Compound  Symmetry  Theory  Volume [Å³ per atom]  lab value
Cs2LiCrBr6  P-3m1  r²SCAN+rVV10  30.4  -
CsCl-type RbCl  -  r²SCAN0  30.1  RbCl (Fm-3m): volume = 35.63 Å³/atom (diffraction)
Ra5PdTl2  Fmmm  r²SCAN  46.0  -
Cs2LiLaSb2  P-4m2  r²SCAN  41.8  -